Ca4N2BrI [R-3m]
functional: PBEsol
hole effective mass (harmonic mean over directions): 0.593 m_0
VRH shear modulus G: 37.67 GPa
E<sub>VRH</sub>: 92.97 GPa
elastic stiffness coefficient c<sub>11</sub>: 123.3 GPa
elastic stiffness coefficient c<sub>12</sub>: 36.62 GPa

Sc<sub>3</sub>Zr<sub>2</sub>Co<sub>2</sub> [C2/m], at 8 GPa
functional: PBEsol
near-Fermi-level density of states (DOS, window half-width ≈ 0.2 eV): 1.052 states/eV per atom

CsRbPtH<sub>4</sub> [I-4m2]
functional: PET-OMat-S (machine-learned potential)
ΔE<sub>f</sub>: -0.41 eV atom⁻¹

BS [P-3m1]
functional: rev-vdW-DF2
volume: 13.7 Å3/atom

fluorite CaF<sub>2</sub>, +1.5% biaxial strain in the (110) plane
functional: GLLB-SC
m<sub>e</sub>*: 0.62 m_0

Cs2TaBr4I2 [I4/mmm]
functional: SevenNet-l3i5 (machine-learned potential)
elastic stiffness coefficient c<sub>44</sub>: 4.11 GPa
ν (Hill average): 0.326
v<sub>L</sub> (polycrystal): 1.653 km s⁻¹
transverse acoustic velocity v<sub>T</sub> in polycrystalline form: 0.840 km s⁻¹
θ<sub>D</sub> from the mean sound velocity: 81.07 K

YPd<sub>4</sub>Cu<sub>2</sub>Si [R-3m], +1.5% biaxial strain in the (0001) plane
functional: r2SCAN
strain perpendicular to the (0001) plane: -1.650 %

hexagonal Al<sub>4</sub>SiC<sub>4</sub>, -2% biaxial strain in the (0001) plane
functional: WC
calculated minimum direct energy gap: 1.704 eV
lab value: unstrained Al4SiC4 (hexagonal wurtzite-type Al4SiC4, P63mc): smallest direct gap = 3.2 eV (phase modulated spectroscopic ellipsometry)

W2Ru5 [R-3m]
functional: r2SCAN
volume: 14.3 Å3/atom

C<sub>8</sub>H<sub>6</sub>I<sub>4</sub> [P-1]
functional: HSE06+D3(BJ)
volume: 16.3 Å3/atom

Li<sub>5</sub>PS<sub>4</sub>Cl<sub>2</sub> [Amm2], -4.5% uniaxial strain along [010]
functional: PBEsol
volume: 17.7 Å3/atom

AlB2-type CrB<sub>2</sub> [P6/mmm], +2% biaxial strain in the (0001) plane, other dimensions held
functional: LDA
total magnetic moment per atom: 0.00 μB/atom

BaZrTi<sub>2</sub>O<sub>7</sub> [C2]
functional: PBEsol
volume: 15.1 Å3/atom

ScZr<sub>4</sub>Tl<sub>5</sub> [P4/mmm]
functional: PET-OMat-S (machine-learned potential)
elastic stiffness coefficient c<sub>44</sub>: 56.09 GPa
ν (Hill average): 0.294
v<sub>L</sub> (polycrystal): 3.530 km s⁻¹
transverse acoustic velocity v<sub>T</sub> in polycrystalline form: 1.905 km s⁻¹
θ<sub>D</sub> from the mean sound velocity: 222.7 K

SnAt<sub>2</sub> [R-3m]
functional: r2SCAN+rVV10
ΔE<sub>f</sub>: -0.63 eV atom⁻¹

V3Sb [Cmcm]
functional: PBEsol
θ<sub>D</sub> from the mean sound velocity: 348.5 K

CoB [Pnma], +1.5% biaxial strain in the (100) plane
functional: PET-MAD-S 1.6 (machine-learned potential)
energy difference ΔE with respect to the unstrained lattice: 5.199 meV per atom
mean biaxial stress (tension positive): 7.446 GPa

TaNbCo<sub>4</sub>Al<sub>2</sub> [P4/mmm]
functional: TPSS
ΔE<sub>f</sub>: -0.48 eV atom⁻¹

MnIrPt<sub>6</sub> [I4/mmm]
functional: LDA
near-Fermi-level density of states (DOS, window half-width ≈ 0.4 eV): 1.102 states/eV per atom
largest single-site spin moment (m<sub>max</sub>): 3.736 μ_B

Cu<sub>2</sub>MnGaSe<sub>4</sub> [I-42m]
functional: v2-sregTM
near-Fermi-level density of states (DOS, window half-width ≈ 0.2 eV): 0.334 states/eV per atom
spin polarisation near the Fermi level: 97.51 %
largest single-site spin moment (m<sub>max</sub>): 3.963 μ_B

Co<sub>5</sub>Al [P-62m]
functional: PBEsol
a: 4.294 Å
unit-cell edge length c: 4.022 Å
density: 8.318 g/cm3
average nearest-neighbour interatomic distance: 2.460 Å
shortest bond length from Al to its first coordination sphere: 2.479 Å
longest center-to-vertex distance in the Al coordination polyhedron: 2.485 Å

Cu<sub>2</sub>SnSb [Amm2]
functional: r2SCAN
remark: doubtful
near-Fermi-level density of states (DOS, window half-width ≈ 0.4 eV): 0.406 states/eV per atom

MnAl [P4/mmm], +1.5% uniaxial strain along [110]
functional: PBEsol
a: 2.752 Å
unit-cell edge length c: 3.380 Å
density: 5.317 g/cm3
average nearest-neighbour interatomic distance: 2.565 Å
shortest bond length from Mn to its first coordination sphere: 2.565 Å
longest center-to-vertex distance in the Mn coordination polyhedron: 2.752 Å
lab value: unstrained MnAl (τ (L1_0), P4/mmm): density = 5.2 g/cm³; unstrained MnAl (τ, tetragonally distorted CsCl type, P4/mmm): a = 2.77, c = 3.54 Å

Eu<sub>2</sub>Zn<sub>7</sub>Al [P-4m2], +2% uniaxial strain along [110], other dimensions held
functional: PBEsol
average nearest-neighbour interatomic distance: 2.644 Å
shortest bond length from Al to its first coordination sphere: 2.562 Å
longest center-to-vertex distance in the Al coordination polyhedron: 2.562 Å

Cr<sub>2</sub>AsTe<sub>6</sub> [P-31m]
functional: HSE06
total magnetic moment per atom: 0.39 μB/atom

NiHgF<sub>6</sub> [R-3]
functional: PBEsol
ΔE<sub>f</sub>: -1.44 eV atom⁻¹

K<sub>2</sub>PdH<sub>6</sub> [Fm-3m]
functional: r2SCAN
VRH shear modulus G: 9.69 GPa
E<sub>VRH</sub>: 24.48 GPa
elastic stiffness coefficient c<sub>11</sub>: 29.55 GPa
elastic stiffness coefficient c<sub>12</sub>: 11.04 GPa
elastic stiffness coefficient c<sub>44</sub>: 9.99 GPa

InSeI [P3m1]
functional: r2SCAN+D3(BJ)
volume: 31.2 Å3/atom
lab value: InSeI (I41/a): volume = 36.45 Å³/atom (diffraction)

MnFe [Cmmm]
functional: HSE12s
remark: doubtful: the run may have ended in a false, metastable or unconverged electronic or spin state
total magnetic moment per atom: 2.70 μB/atom

MoW<sub>2</sub>Se<sub>3</sub>Te<sub>3</sub> [P3m1]
functional: WC
calculated VBM–CBM gap: 0.00 eV

ordered Hf<sub>0.5</sub>Ti<sub>0.5</sub>Rh<sub>3</sub> [P4/mmm], +2.4% biaxial strain in the (001) plane, other dimensions held
functional: r2SCAN
average nearest-neighbour interatomic distance: 2.747 Å
shortest bond length from Hf to its first coordination sphere: 2.807 Å
longest center-to-vertex distance in the Hf coordination polyhedron: 2.808 Å

HfZr4C4N [I4/mmm]
functional: N12
ΔE<sub>f</sub>: -1.05 eV atom⁻¹